DFT results

According to HSE06, potassium germanide (KGe) in C2/c, #15 has a calculated least direct gap of 1.56 eV.

According to r2SCAN+rVV10, rubidium hafnium oxide (Rb₂HfO₃) in Cmc2₁, #36 has a calculated least direct gap of 3.48 eV.

At the r2SCAN+U+rVV10 level, MnBr in R-3m shows a calculated least direct gap of 2.28 eV.

According to r2SCAN+U, nickel vanadium oxide (Ni₇V₂O₁₁) in Cm, #8 has a calculated least direct gap of 0.34 eV.

According to HSE06, lead scandium niobium oxide (Pb₂ScNbO₆) in Cm, #8 has a calculated least direct gap of 3.82 eV. In the lab, Pb2ScNbO6 (alloy, Pm-3m) shows a band gap of 3.2 eV (optical absorption edge).

At the HSE06 level, cesium mercury tin selenide (Cs₂HgSnSe₄) in I-42m, #121 shows a calculated least direct gap of 2.42 eV.

At the HSE06 level, tin bromide (SnBr₂) in P4₃22, #95 shows a calculated least direct gap of 1.73 eV. Experiment gives SnBr2 (Pnma) a band gap of 3.4 eV.

According to r2SCAN, BeB₂N₂ in P3m1, #156 has a calculated least direct gap of 3.85 eV.

At the r2SCAN+rVV10 level, LiBO₂ in P2/c, #13 shows a calculated least direct gap of 6.17 eV. In the lab, LiBO2 (P21/c) shows an optical gap of 7.56 eV (vacuum-UV transmission cutoff).

According to r2SCAN, strontium ruthenium oxide (Sr₂Ru₃O₁₀) in C2/m, #12 has a calculated least direct gap of 0.32 eV.

According to r2SCAN, Li₃B₅O₉ in P2₁2₁2₁, #19 has a calculated least direct gap of 6.02 eV.

At the PBE0 level, K₂Mg(CO₃)₂ in Cm, #8 shows a calculated least direct gap of 6.04 eV, a density of 2.11 g/cm³ and an energy above competing phases of 50 meV/atom. Experimentally, K2Mg(CO3)2 (R-3m) has a density of 2.671 g/cm³ (single crystal).

According to HSE06, KSeO₃ in P321, #150 has a calculated least direct gap of 3.56 eV.

According to HSE06, Th2CS2 in P-3m1 has a calculated least direct gap of 1.29 eV.

At the r2SCAN level, KMn2CuAs2 in I4/mmm shows a calculated least direct gap of 1.06 eV.

At the r2SCAN level, KCuO in I4/mmm shows a calculated least direct gap of 1.70 eV.